First-principles data

Calculations on Zr2AgNi (P4/mmm) with PBEsol (remark: without LO-TO splitting) yield a highest Γ-point phonon frequency of 179 1/cm.
With LDA, we obtain for a 2D sheet of CdTeMoO6 (biaxial strain ε∥ = +1.5%) (remark: doubtful) a mh* (harmonic average over directions) of 2.254 m0 and an E(ε) − E(0) of 3.143 meV per atom.
With PBEsol, we obtain for Sr2ZrRuO6 (I4/m, #87) (remark: doubtful) an enthalpy of formation of -2.64 eV per atom.
With TPSS, we obtain for SnGe2O6 (C2, #5) ((010) in-plane biaxial strain of -1%) (remark: doubtful) a mh* (harmonic average over directions) of 5.448 m0.
Calculations on AuAg7InBi (Pm, #6) with vdW-DF-C09 yield an enthalpy of formation of 0.06 eV per atom.
Calculations on γ-SnF2 (P41212) (-1% biaxial strain in the (001) plane) with PBEsol (remark: without LO-TO splitting) yield a highest Γ-point phonon frequency of 415 1/cm.
With r2SCAN, we obtain for Mn4SeTe3 (P-6m2, #187) (remark: not the ground state) a N(E) within ~0.2 eV of EF of 0.474 states/eV per atom, a spin polarization around the Fermi energy of 26.94 % and a highest spin magnetic moment among all atomic sites of 4.055 Bohr magnetons.
Calculations on PbAl2TiO6 (P-3m1) with SevenNet-l3i5 (machine-learned potential) yield a Hill shear modulus of 50.99 GPa, a polycrystalline Young's modulus (Hill) of 136.8 GPa, a single-crystal elastic constant C11 of 171.2 GPa, a single-crystal elastic constant C12 of 100.4 GPa, a single-crystal elastic constant C13 of 133.8 GPa and a single-crystal elastic constant C33 of 290.7 GPa.
With GW (G0W0 from PBE), we obtain for rutile-type ZrO2 (P42/mnm) a calculated direct band gap of 5.098 eV. When ZrO2 (monoclinic, P21/c) is measured, the smallest direct gap is 5.3 eV (electron energy loss spectroscopy).
Calculations on AlB2N3 (C2/m, #12) with HSEsol yield a calculated direct band gap of 4.180 eV.
With GFN1-xTB (tight binding), we obtain for Al3PAs2 (Cm, #8) a Hill shear modulus of 31.74 GPa, a polycrystalline Young's modulus (Hill) of 82.51 GPa, a highest phonon frequency at q = 0 for the cell used in the calculation of 404.7 1/cm and an energy per atom referenced to the Imm2 atomic arrangement of 0.640 meV per atom.
Calculations on MgZnGe2O6 (R3, #146) with LDA yield a single-crystal elastic constant C13 of 104.4 GPa, a single-crystal elastic constant C33 of 296.6 GPa, a single-crystal elastic constant C44 of 63.47 GPa, a ν_VRH of 0.305, a polycrystalline longitudinal sound velocity of 7.409 km s⁻¹ and a transverse elastic wave velocity in the polycrystal of 3.926 km s⁻¹.
Calculations on CuPt-ordered Ga2AsSb ((11-20) in-plane biaxial strain of +1.6%) with PBEsol yield a N(E) within ~0.2 eV of EF of 0.032 states/eV per atom, an E(ε) − E(0) of 4.682 meV per atom and a mean biaxial stress (tension positive) of 1.901 GPa.
Calculations on TaNb7N8 (Pmm2, #25) (+4.5% uniaxial strain parallel to [010]) with r2SCAN yield an average volume per atom of 11.0 Å³/atom.
With HSE06@PBE, we obtain for InAlO3 (P6_3/mmc, #194) (pressure: 3 GPa) a calculated energy band gap of 4.11 eV.
Calculations on HfVN2 (P-6m2, #187) with PET-OMat-S (machine-learned potential) yield a min. optical phonon freq. at Γ (imag. as negative) of 188.9 1/cm.